Computed values

K2O (dipotassium oxide) (P4_2/mnm) by r2SCAN => cell volume per atom 26 A^3/atom [measured: K2O (Fm-3m): volume 22.22 Å³/atom (diffraction)]